- Ba$_2$RuInO$_6$ (Fm-3m), biaxially strained by +0.5% in the (111) plane: HSE06 (remark: not the ground state) volume per atom 14 Å3/atom [expt.: unstrained Ba2RuInO6 (P-3m1): volume = 14.34 Å³/atom (diffraction)]
- La$_2$PtRhP$_2$ (P-6m2): r²SCAN density of states within about 0.2 eV of the Fermi energy 0.297 states/eV per atom, unscreened plasma energy averaged over polarisation directions 3.390 eV, Drude plasma frequency for light polarized in the basal plane 4.119 eV, c-axis Drude plasma frequency 0.732 eV, mean ρ$_0$ × λ over crystal directions 25.96 10⁻¹⁶ Ω m², in-plane ρ$_0$ × λ (⊥ c) 17.61 10⁻¹⁶ Ω m²